{"formula": "ordered Al₀.₂₅In₀.₇₅P", "sg": "P-43m", "expt.": "Al0.25In0.75P (alloy, P63mc): band gap 2.05 eV (nanostructure, 300 K, cathodoluminescence)", "xc": "r2SCAN meta-GGA", "calculated E_g [eV]": 1.7}
{"formula": "TaWSe₂Te₂", "sg": "P3m1", "xc": "rev-vdW-DF2", "cell parameter a [Å]": 3.493, "unit cell dimension c [Å]": 13.55}
{"formula": "Ge₂SiC (11-20)", "sg": "R3m", "case": "3.5 Å film", "xc": "DFT (PBE)", "EA [eV]": 4.2}
{"formula": "4H-SiC", "case": "neutral point defect Cᵢ, 72-atom cell", "xc": "DFT (PBEsol)", "net spin magnetisation per cell [μB]": 1.919, "maximum atom-resolved spin moment [μB]": 0.475}
{"formula": "Li₂NbBiO₆", "sg": "R3", "xc": "DFT (PBEsol)", "calculated width of the largest electronic gap close to E_F [eV]": 2.095, "calculated electronic gap between occupied and empty levels [eV]": 1.551}
{"formula": "CdCl₂", "sg": "R-3m", "case": "freestanding sheet, 2 layers", "xc": "PET-OMat-S+D3(BJ) (machine-learned potential)", "energy of cleavage [J/m2]": 0.2}
{"formula": "Zr₃CN₂", "sg": "I4/mmm", "xc": "DFT (PBE)", "lowest optical phonon frequency at Γ (imaginary shown as negative) [1/cm]": 171.4}
{"formula": "CoNiSi2As2", "sg": "R3m", "case": "neutral Si vacancy (next to 6 As, 3 Co and 1 Ni), 24-atom cell", "xc": "DFT (PBE)", "average outward breathing displacement of the defect's nearest neighbours [Å]": -0.005, "max. displacement of host atoms [Å]": 0.137}
{"formula": "HfWN₂O₂", "sg": "C2/m", "xc": "BLYP", "hole eff. mass (directional harmonic avg.) [m0]": 1.804}
{"formula": "SnGeSi₂O₈", "sg": "C2", "xc": "SevenNet-l3i5 (machine-learned potential)", "cell volume per atom [Å³/atom]": 16}
{"formula": "ordered Si₀.₅Ge₀.₅", "sg": "Iba2", "xc": "PET-MAD-S 1.6 (machine-learned potential)", "mixing enthalpy (reference states: Si and Ge, both in space group Ia-3) [meV/atom]": 16.30}
{"formula": "In₂GaSbAs₂", "sg": "P3m1", "case": "neutral point defect v_{Sb} (next to 3 Ga and 1 In), 36-atom cell", "xc": "r2SCAN meta-GGA", "remark": "doubtful", "net spin magnetisation per cell [μB]": 1}
{"formula": "CdHgZnSe₃ (11-20)", "sg": "P3m1", "case": "6.4 Å film", "xc": "HSE06 hybrid DFT", "IP [eV]": 6.2}
{"formula": "CdCuSe₂ (11-20)", "sg": "R3m", "case": "8.0 Å film", "xc": "DFT (PBE)", "workfunction [eV]": 5.4}
{"formula": "Zr₁₀Al₆O", "sg": "P-31m", "case": "neutral point defect Alᵢ, 34-atom cell, from the pure elements", "xc": "r2SCAN meta-GGA", "remark": "doubtful: it includes the strain energy of another functional's geometry", "energy of formation [eV]": 1.4}
{"formula": "α-Ti₃AlC₂", "xc": "DFT (PBE)", "electronic DOS in a window of about ±0.4 eV centered on the Fermi energy [states/eV per atom]": 0.323}
{"formula": "ilmenite CdSnO3", "sg": "R-3", "xc": "DFT (PBEsol)", "remark": "doubtful", "mean high-frequency relative permittivity": 4.972, "mean long-wavelength refractive index": 2.230}
{"formula": "HfTi₂N₃ (001)", "sg": "Immm", "case": "4.6 Å film", "xc": "DFT (PBEsol)", "average nearest-neighbor distance [Å]": 2.102, "distance between the top and bottom atomic planes of the slab [Å]": 3.076, "smallest interatomic separation [Å]": 2.039}
{"formula": "2H-WS2", "sg": "P63/mmc", "case": "N substituting for S, under +2% of biaxial strain in the (0001) plane, 1 in 16", "xc": "PET-MAD-S 1.6+D3(BJ) (machine-learned potential)", "energy of substitution [eV]": 1.6}
{"formula": "SnZrS₄", "sg": "P2/m", "xc": "rev-vdW-DF2", "calculated E_g [eV]": 0.0}
{"formula": "Zn2PBr", "sg": "P3m1", "xc": "PBE+D3(BJ)", "remark": "doubtful", "C44 [GPa]": 6.05, "Hill-averaged Poisson ratio": 0.409, "longitudinal sound speed in the polycrystalline material [km/s]": 3.276, "polycrystalline transverse sound velocity [km/s]": 1.284, "Debye temperature derived from elastic moduli [K]": 151.4}
{"formula": "Zn3S2Se", "sg": "P3m1", "case": "(11-20) surface, 5.8 Å film", "xc": "PBE0@PBE", "calculated E_g [eV]": 4.0}
{"formula": "HfO₂", "sg": "P4₂/nmc", "expt.": "HfO2 (amorphous): band gap 5.7 eV (electron energy loss spectroscopy)", "xc": "revPBE", "calculated E_g [eV]": 4.7}
{"formula": "TiRhCoAl (110)", "sg": "P4mm", "case": "8.5 Å film", "xc": "r2SCAN meta-GGA", "workfunction [eV]": 4.5}
{"formula": "TiAl", "sg": "C2/m", "case": "point defect Mg_{Ti}, 1 in 18", "xc": "r2SCAN meta-GGA", "electronic DOS in a window of about ±0.4 eV centered on the Fermi energy [states/eV per atom]": 0.594}
{"formula": "Sr₂TiRuO₆", "sg": "I4/m", "xc": "DFT (PBE)", "cell volume per atom [Å³/atom]": 12}
{"formula": "ordered Sn₀.₅Ge₀.₅ (10-10)", "sg": "P6₃/mmc", "case": "13.3 Å film", "xc": "PBE+D3", "remark": "doubtful", "electronic DOS in a window of about ±0.2 eV centered on the Fermi energy [states/eV per atom]": 0.450}
{"formula": "HfWZr₄Ti₂N₈", "sg": "I4/mmm", "xc": "DFT (PBEsol)", "electronic DOS in a window of about ±0.4 eV centered on the Fermi energy [states/eV per atom]": 0.403}
{"formula": "PdNiSi₂", "sg": "Pmmn", "xc": "DFT (PBEsol)", "enthalpy of formation [eV/atom]": -0.5}
{"formula": "Fe3CoPdNi", "sg": "Amm2", "case": "(010) surface, 5.6 Å film", "xc": "DFT (PBE)", "workfunction [eV]": 4.6}
{"formula": "ordered Al₀.₇₅Ga₀.₂₅As", "sg": "P-43m", "xc": "r2SCAN meta-GGA", "cell volume per atom [Å³/atom]": 23}
{"formula": "ilmenite TiFeO₃", "sg": "R-3", "expt.": "formation enthalpy -1231.9 kJ/mol (ilmenite, 298 K, internally consistent dataset, optimised value)", "xc": "rSCAN", "remark": "doubtful: it includes the strain energy of another functional's geometry", "enthalpy of formation [eV/atom]": -2.6}